crystal	space group	system	lab value	functional	remark	result
chalcopyrite cadmium tin phosphide	-	+4.5% shear deformation between [001] and [100]	-	HSE06	-	average nearest-neighbor distance 2.526 Å; distance from cadmium to the closest atom in its first coordination shell 2.571 Å; longest Cd–neighbour distance in the first coordination sphere 2.593 Å
TaAlPb$_{2}$O$_{6}$	P4/mmm	-	-	MACE-MPA-0 (machine-learned potential)	-	atomic volume 12.7 A^3/atom
NbPt2	Immm	+3% uniaxial strain along [010]	-	r²SCAN	-	min. optical phonon freq. at Γ (imag. as negative) 97.23 cm⁻¹
Zn$_{2}$La$_{4}$SrBaO$_{10}$	I422	-	-	r²SCAN+D3(BJ)-ATM	-	m$_{e}$* 0.89 m_0
Ba2NbSnO6	Fm-3m	-	-	HSE06	without LO-TO splitting	highest-frequency Γ mode without LO–TO splitting 737 cm⁻¹
NiBaPF	P4/nmm	-1.6% isotropic strain within the (001) plane	-	r²SCAN	-	out-of-plane strain ε$_{⊥}$ for the (001) orientation 1.631 %
Bi2Ge2O7	C2/m	-	-	HSE06	-	mass density 6.821 g/cc; average nearest-neighbor distance 1.846 Å; a-axis length 7.284 Å; unit cell dimension b 9.312 Å; length of lattice vector c 4.925 Å; cell angle beta (conventional cell) 100.2 degrees
Ba4CuPdO6	C2/m	-	-	PBEsol	-	atomic volume 16.7 A^3/atom
Ti2WIn	P4/mmm	+1% uniaxial strain along [110]	-	r²SCAN	without LO-TO splitting	highest-frequency Γ mode without LO–TO splitting 292 cm⁻¹
hexagonal FeInO$_{3}$	-	under 3 GPa pressure	-	LDA	not the ground state	electronic DOS in a window of about ±0.2 eV centered on the Fermi energy 0.633 states/eV per atom; spin polarisation of the electronic states near the Fermi level -83.55 %; maximum local spin moment 2.229 μB
Ga$_{2}$In$_{2}$Ba	I4/mmm	-	-	PBEsol	-	atomic volume 25.1 A^3/atom
PbBaBr$_{4}$	P-1	-	-	r²SCAN+rVV10	-	maximum phonon frequency at Γ (simulation cell) 141.7 cm⁻¹
Ga$_{2}$Ir$_{2}$La	I4/mmm	-	-	HSE06	-	B$_{0}$ 126 GPa
K2NaIBr2	Immm	-	-	PET-OMat-S (machine-learned potential)	-	heat of formation -1.69 eV atom⁻¹
Mg4SeTe3	Pmn21	-	-	PBEsol	-	heat of formation -0.92 eV atom⁻¹
ZnMg$_{3}$Se$_{4}$	P-43m	-	-	PBEsol	-	heat of formation -1.07 eV atom⁻¹
Mg$_{2}$GeSiP$_{4}$	I-4	-	-	HSE06	-	atomic volume 21.4 A^3/atom
SnGeAs2Se2	Pnna	-	-	PBEsol	doubtful: it includes the strain energy of another functional's geometry	formation energy referenced to the Pnna phases of GeAsSe and SnAsSe 5.916 meV per atom
AlIn$_{3}$P$_{4}$	I-42m	-	-	PET-OMat-S (machine-learned potential)	-	atomic volume 24.8 A^3/atom
A-type gadolinium oxide	-	-2.4% isotropic strain within the (10-10) plane	unstrained Gd2O3 (Ia-3): highest zone-centre phonon = 569 cm⁻¹ (powder, Raman)	PBEsol	without LO-TO splitting	highest-frequency Γ mode without LO–TO splitting 482 cm⁻¹
Sn$_{5}$RhCa	P4/mmm	-	-	SevenNet-l3i5 (machine-learned potential)	-	atomic volume 24.7 A^3/atom
FeCaOTe	P2$_{1}$/m	-	-	PBEsol	-	transverse sound velocity v$_{t}$ of the polycrystalline aggregate 2.387 km/s; Θ$_{D}$ (elastic) 295.0 K
Nb4CN3	P2/m	-	-	PBEsol	-	Θ$_{D}$ (elastic) 738.4 K
Mg$_{3}$Ge$_{2}$ZnO$_{6}$	Pm	-	-	rVV10	-	atomic volume 12.5 A^3/atom
Tl$_{2}$CaGeSe$_{4}$	I-42m	-	-	BEEF-vdW	-	direction-averaged hole mass m$_{h}$ (harmonic mean) 0.624 m_0; C$_{11}$ 34.48 GPa; C$_{12}$ 10.21 GPa; C$_{13}$ 14.22 GPa; C$_{33}$ 58.33 GPa
AlGa2P2Sb	Imm2	-	-	HSE06	-	maximum phonon frequency at Γ (simulation cell) 412.6 cm⁻¹
AgPt$_{4}$La	P-6m2	-	-	PBEsol	-	B$_{0}$ 180 GPa
SnMoScN	P-6m2	-	-	SevenNet-0 (machine-learned potential)	-	min. optical phonon freq. at Γ (imag. as negative) 52.58 cm⁻¹
GaInN$_{2}$	R3m	-	In0.5Ga0.5N (alloy, wurtzite, P63mc): band gap = 1.75 eV (film, 295 K, optical absorption)	HISS	-	calculated E$_{g}$ 2.03 eV
Al$_{5}$As$_{2}$Bi$_{3}$	R3m	-	-	HSE06	-	calculated min. direct gap 0.316 eV; direction-averaged hole mass m$_{h}$ (harmonic mean) 0.100 m_0
Cs$_{5}$H$_{4}$F	R-3m	-	-	HSE06	doubtful	m$_{e}$* 0.57 m_0
orthorhombic potassium niobate	-	-0.8% isotropic strain within the (010) plane	unstrained KNbO3 (Amm2): volume = 12.94 Å³/atom (diffraction)	MS-B86bl	-	atomic volume 13.5 A^3/atom